DFT results

According to DFT-r2SCAN, a (110)-oriented CsCl-type RuTi surface (d_slab = 10.8 Å) has a mean distance to the closest neighbouring atom of 2.603 Å, a distance between the top and bottom atomic planes of the slab of 8.710 Å and a closest atom–atom distance of 2.526 Å.
According to DFT-PBEsol, orthorhombic CN2Ta2W (Amm2, no. 38) has a near-Fermi-level density of states (DOS, window half-width ≈ 0.2 eV) of 0.086 states/eV per atom.
At the vdW-DF2 level, a (0001)-oriented rhombohedral scandium oxide surface (R-3c, no. 167) (d_slab = 7.1 Å) (remark: doubtful: it includes the strain energy of another functional's geometry) shows a γ_surf of 1.66 J/m^2.
At the DFT-PBEsol level, a neutral Al antisite on the Ta site (Al_{Ta}) in orthorhombic Al12NbTa2Ti (Pmmm, no. 47) (supercell size: 32 atoms) shows a near-Fermi-level density of states (DOS, window half-width ≈ 0.4 eV) of 0.301 states/eV per atom.
According to r2SCAN+D3(BJ)+SOC, a (010)-oriented monoclinic In3Sn surface (Cm, no. 8) (d_slab = 8.3 Å) has a calculated bandgap of 0.00 eV. When bulk In3Sn (I4/mmm) is measured, the band gap is 0 eV (a metal, no gap).
At the MACE-MPA-0 (machine-learned potential) level, a neutral Mg vacancy (V_{Mg}) in trigonal Al2MgO6Ti (P-3m1, no. 164) (40-atom supercell, elemental reference states) shows an energy of formation of 9.10 eV.
At the MACE-MPA-0 (machine-learned potential) level, a (11-20)-oriented rhombohedral CHfNTi surface (R3m, no. 160) (d_slab = 9.5 Å) shows a γ_surf of 2.92 J/m^2.
At the DFT-r2SCAN level, monoclinic GeNi5Pt3Si7 (Pm, no. 6) shows a formation energy per atom of -0.52 eV atom⁻¹.
At the DFT-PBEsol level, a 2D form of PtS4Sn shows an IP of 6.07 eV.
At the DFT (LDA) level, a 2D form of rhombohedral Sb2SeTe2 (R3m, no. 160) (3 monolayers) shows a cleaving energy of 0.39 J/m^2.
According to PBE+D3(BJ), a 2D form of monoclinic Sb4SeTe5 (P2/m, no. 10) (1 layer thick) (remark: doubtful) has a cleaving energy of 0.44 J/m^2.
At the SevenNet-0 (machine-learned potential) level, a (010)-oriented orthorhombic GeSiZr2 surface (Pmn21, no. 31) (d_slab = 7.0 Å) shows a γ_surf of 1.91 J/m^2.
According to DFT (LDA), Si substituting for Ga in zinc-blende GaP (F-43m) (1 in 16) has a calculated largest energy gap near the Fermi level of 1.422 eV and a calculated energy of the lowest unoccupied state relative to the highest occupied state of 0.000 eV. Measurements on undoped GaP (cubic, F-43m) find a band gap of 2.26 eV (300 K).
According to DFT-r2SCAN, a (010)-oriented orthorhombic PtSi2Ti surface (Pmc21, no. 26) (d_slab = 4.7 Å) has a γ_surf of 1.27 J/m^2.
According to HSE06@PBE, a (001)-oriented rutile-type silica surface (d_slab = 4.0 Å) has a calculated bandgap of 3.86 eV. Experiment gives bulk SiO2 (P42/mnm) an optical gap of 8.75 eV (single crystal, 290 K, optical absorption threshold).
At the DFT-PBE level, B incorporated on the C sublattice (B_{C}) in rhombohedral C2HfTa (R-3m, no. 166) (1/14 substitution) shows an a-axis lattice constant of 3.224 Å, a length of lattice vector c of 15.87 Å, an average distance from the impurity site to the 6 nearest atoms of 2.303 Å and a change in cell volume per atom of 0.654 %.
At the DFT-r2SCAN level, a (001)-oriented tetragonal AgCuSn surface (I4/mmm, no. 139) (d_slab = 6.3 Å) (remark: doubtful) shows a vacuum work function of 4.11 eV.
According to DFT-PBEsol, a (110)-oriented chalcopyrite silver gallium sulfide surface (d_slab = 6.1 Å) has an IP of 6.03 eV.
At the DFT-PBEsol level, Li substituting for Ag (site 2 of 3) in AuAg5 (P-3m1) (1 in 20) (remark: doubtful) shows a near-Fermi-level density of states (DOS, window half-width ≈ 0.4 eV) of 0.256 states/eV per atom.
At the DFT-PBE level, the (10-10) surface of TiNbRu4Al2 (R-3m) (6.3 Å film) shows a mean distance to the closest neighbouring atom of 2.521 Å, a distance between the top and bottom atomic planes of the slab of 5.084 Å and a closest atom–atom distance of 2.388 Å.
According to DFT-PBE, rhombohedral B2K2O6Zr (R-3m, no. 166) has an a-axis lattice constant of 5.340 Å, a length of lattice vector c of 17.94 Å, a density of 3.228 g cm⁻³, a mean distance to the closest neighbouring atom of 1.717 Å and a mean nearest-neighbour (NN) distance of boron for a coordination number of 3 of 1.388 Å. In experiments on B2K2O6Zr (R-3m), a = 5.283, c = 17.518 Å (diffraction).
At the PET-OMat-S (machine-learned potential) level, a neutral N self-interstitial (N_{i}) in trigonal GaInN3Sc (P3m1, no. 156) (24-atom supercell, elemental reference states) shows an energy of formation of 2.64 eV.
At the DFT-PBEsol level, Pd incorporated on the Cr sublattice (Pd_{Cr}) in spinel magnesium thiochromite (doped with 12.5% palladium) shows a total spin magnetic moment of the cell of 20.04 μB and a maximum spin magnetic moment on a single atom of 2.887 μB.
According to DFT-r2SCAN, a neutral interstitial H atom (H_{i}) in tetragonal ditungsten boride (I4/mcm, no. 140) (24-atom simulation cell, -2% equibiaxial strain parallel to (001)) has a near-Fermi-level density of states (DOS, window half-width ≈ 0.4 eV) of 0.481 states/eV per atom.
At the PET-OMAD-S (machine-learned potential) level, a neutral Te vacancy (V_{Te}) (site 7 of 7) in monoclinic Mo4SeTe7 (Pm, no. 6) (24-atom supercell, elemental reference states) (remark: doubtful: it includes the strain energy of another functional's geometry) shows an energy of formation of 2.90 eV.
According to DFT-PBE, W3SiC4 (P-43m) has a formation energy per atom of 0.44 eV atom⁻¹.
At the DFT-PBE level, a (100)-oriented monoclinic NiPt surface (C2/m, no. 12) (d_slab = 8.7 Å) shows a mean distance to the closest neighbouring atom of 2.598 Å, a distance between the top and bottom atomic planes of the slab of 6.598 Å and a closest atom–atom distance of 2.592 Å.
According to SevenNet-l3i5 (machine-learned potential), a neutral In vacancy (V_{In}) in trigonal AlCu2InO4 (P-3m1, no. 164) (32-atom supercell, elemental reference states) has an energy of formation of 5.01 eV.
According to DFT-PBEsol, CrNb2CN2 (Imm2) has a near-Fermi-level density of states (DOS, window half-width ≈ 0.2 eV) of 0.458 states/eV per atom, a spin polarisation in the vicinity of the Fermi level of 15.48 % and a maximum spin magnetic moment on a single atom of 1.660 μB.
According to DFT-HSE06, a neutral Li vacancy (4-fold site) in α-LiH2N (I-4) (32-atom cell) has a calculated largest energy gap near the Fermi level of 3.953 eV, a calculated energy of the lowest unoccupied state relative to the highest occupied state of 0.000 eV, a total spin magnetic moment of the cell of 1 μB and a maximum spin magnetic moment on a single atom of 0.177 μB.
According to PET-OMat-S (machine-learned potential), a neutral Ru vacancy (V_{Ru}) (8-fold site) in trigonal Cu2Ru4Ta3Ti3 (P-3m1, no. 164) (36-atom supercell, elemental reference states) has an energy of formation of 2.22 eV.
At the PBEsol+D3 level, a (100)-oriented tetragonal BiCuOSe surface (P4/nmm, no. 129) (d_slab = 4.0 Å) (remark: doubtful: it includes the strain energy of another functional's geometry) shows a γ_surf of 0.88 J/m^2.